PBE run on tetragonal WTiO₄ in P4̄2₁m, biaxially strained by +4.5% in the (001) plane (remark: doubtful: the average over energy may be far from the value at the Fermi level itself, and can even change the other way) finished: density of states within about 0.4 eV of the Fermi level = 0.422 states/eV per atom
WC run on Pt3Pd4NiSi8 in Pm finished: density of states within about 0.4 eV of the Fermi level = 0.255 states/eV per atom
r2SCAN run on monoclinic NbV₃Se₈ in C2/m finished: density of states within about 0.4 eV of the Fermi level = 0.428 states/eV per atom, spin polarisation near the Fermi level = 64.15 %, largest spin moment on one atom = 1.701 μB
r2SCAN+D3(BJ) run on orthorhombic InAg₃O₂ in Cmme finished: density of states within about 0.4 eV of the Fermi level = 0.109 states/eV per atom
LAK run on rhombohedral Mg₂LaPd₉ in R3̄m finished: density of states within about 0.4 eV of the Fermi level = 0.591 states/eV per atom
PBE run on cubic Y₃Ni₆Si₂ in Im3̄m, under uniaxial strain of -1.2% in the [111] direction (remark: doubtful: the average over energy may be far from the value at the Fermi level itself, and can even change the other way) finished: density of states within about 0.4 eV of the Fermi level = 0.757 states/eV per atom
PBE+rVV10L run on WMoAl10 in P312, +3.38% shear strain between [11-20] and [1-100] finished: density of states within about 0.4 eV of the Fermi level = 0.188 states/eV per atom
LDA run on orthorhombic MnFe₂Ni₉ in Cmmm finished: density of states within about 0.4 eV of the Fermi level = 0.980 states/eV per atom, spin polarisation near the Fermi level = -32.09 %, largest spin moment on one atom = 3.170 μB
PBE run on hexagonal LiMgC₁₂ in P6/mmm finished: density of states within about 0.4 eV of the Fermi level = 0.162 states/eV per atom, shear modulus (Hill average) = 111.9 GPa, Young's modulus (Hill average) = 272.0 GPa, elastic constant C11 = 870.2 GPa, elastic constant C12 = 142.1 GPa, elastic constant C13 = 10.71 GPa
LDA run on trigonal VSi₅C₆ in P3m1, alternating spin-up and spin-down (0001) planes finished: density of states within about 0.4 eV of the Fermi level = 0.185 states/eV per atom, largest spin moment on one atom = 0.007 μB
PBEsol run on In4Al2N5Sb in Cm finished: density of states within about 0.4 eV of the Fermi level = 0.206 states/eV per atom
PBEsol run on hexagonal FeCoSn₂ in P6/mmm finished: density of states within about 0.4 eV of the Fermi level = 0.875 states/eV per atom, spin polarisation near the Fermi level = -16.40 %, largest spin moment on one atom = 1.800 μB
optB88-vdW run on TiNb3Co8 in P-4m2 finished: density of states within about 0.4 eV of the Fermi level = 1.556 states/eV per atom, largest spin moment on one atom = 0.005 μB
BLYP run on C14 ZrCr₂ in P6₃/mmc finished: density of states within about 0.4 eV of the Fermi level = 0.980 states/eV per atom
SCAN run on Gd2Mo2O7 in Fd-3m finished: density of states within about 0.4 eV of the Fermi level = 0.205 states/eV per atom, spin polarisation near the Fermi level = 99.98 %, largest spin moment on one atom = 6.843 μB; vs experiment: ordered moment 5.7 μB (for Gd, 1.7 K, neutron powder diffraction)
MS2 run on monoclinic NaCu₃Ru₂S₆ in C2/m finished: density of states within about 0.4 eV of the Fermi level = 0.479 states/eV per atom